Calculated properties

wurtzite InAs (P63mc), (10-10) surface, 11.2 Å film
functional: PBEsol+D3
E_vac − E_CBM: 4.1 eV
lab value: InAs (F-43m): electron affinity 4.9 eV (300 K)

Hf2P2S (P-3m1), (10-11) surface, 6.2 Å film
functional: WC
E_vac − E_CBM: 3.3 eV

(100)-oriented monoclinic Ga2O3 surface, film 11.9 angstroms in thickness
functional: PBE
E_vac − E_CBM: 5.0 eV
lab value: electron affinity 4 eV (single crystal, (100) face, photoemission spectroscopy)

rhombohedral WSSe (R3m), two-dimensional structure, 2 ML
functional: PBE+D3(BJ)
remark: doubtful
E_vac − E_CBM: 3.3 eV

(11-20)-oriented trigonal ZnCd2S3 surface (P3m1), film 6.1 angstroms in thickness
functional: PBE
E_vac − E_CBM: 4.1 eV

orthorhombic SiMoN2H4 (Amm2), two-dimensional structure, 2 ML
functional: LDA
E_vac − E_CBM: 4.8 eV

beta-Mn2V2O7 (C2/m), (010) surface, 4.3 Å film
functional: LDA
E_vac − E_CBM: 4.6 eV
lab value: Mn2V2O7 (phase not stated): electron affinity 3.9 eV (film, n-type, undoped, UPS and optical gap)

In3GaS4, sheet
functional: MS2
remark: doubtful
E_vac − E_CBM: 4.4 eV

CsCl-type CsAu (Pm-3m), (110) surface, 15.5 Å film
functional: HSE06@PBE
E_vac − E_CBM: 2.4 eV
lab value: CsAu (Pm-3m): electron affinity 1.5 eV

(010)-oriented monoclinic BiAgO2 surface (C2/m), film 8.8 angstroms in thickness
functional: HSE06
E_vac − E_CBM: 3.1 eV

(100)-oriented orthorhombic ordered AlP0.5As0.5 surface (Pmn21), film 7.9 angstroms in thickness
functional: HSEsol
E_vac − E_CBM: 4.2 eV

wurtzite ZnSe (P63mc), (10-10) surface, 13.8 Å film
functional: LDA
E_vac − E_CBM: 4.2 eV
lab value: ZnSe (F-43m): electron affinity 4.09 eV (approximate value)

(11-20)-oriented hexagonal ZnS surface, film 5.8 angstroms in thickness
functional: HSE06@PBE
E_vac − E_CBM: 3.2 eV
lab value: ZnS (phase not stated): electron affinity 3.82 eV (300 K)

Ga2TeSe (P3m1), sheet, 1 layer
functional: r2SCAN
remark: doubtful
E_vac − E_CBM: 4.0 eV

AuAlC2N4 (C2/m), (010) surface, 6.3 Å film
functional: PBEsol
E_vac − E_CBM: 2.5 eV

1T-SnS2, two-dimensional structure, 1-layer-thick film
functional: PBE+D3
E_vac − E_CBM: 5.2 eV
lab value: SnS2 (P-3m1): electron affinity 4.16 eV (single crystal, 300 K, slight surface contamination, possible band bending, XPS and IPES)

3R-MoS2 (R3m), two-dimensional structure, 2 ML
functional: r2SCAN
remark: doubtful
E_vac − E_CBM: 4.3 eV
lab value: MoS2 (P63/mmc): electron affinity 4 eV

(010)-oriented monoclinic ordered Cs0.8Rb0.2F surface (C2/m), film 4.3 angstroms in thickness
functional: HSE06@PBE
E_vac − E_CBM: 0.8 eV

(11-20)-oriented trigonal ordered Mg0.5Zn0.5O surface (P3m1), film 6.6 angstroms in thickness
functional: r2SCAN
E_vac − E_CBM: 3.2 eV

orthorhombic TiZrHf2N4Br4 (Fmm2), two-dimensional structure, 1-layer-thick film
functional: rev-vdW-DF2
remark: doubtful
E_vac − E_CBM: 5.2 eV

In3PAs2 (Imm2), (100) surface, 8.5 Å film
functional: PBEsol
E_vac − E_CBM: 4.0 eV

(11-20)-oriented rhombohedral BiSb surface (R3m), film 11.1 angstroms in thickness
functional: PBEsol+D3
E_vac − E_CBM: 4.4 eV

(11-20)-oriented hexagonal diamond Si surface, H-capped slab of thickness 9.6 Å
functional: PBEsol
E_vac − E_CBM: 3.5 eV

1T-HfS2 (P-3m1), sheet, 2 layers
functional: vdW-DF-cx
E_vac − E_CBM: 5.2 eV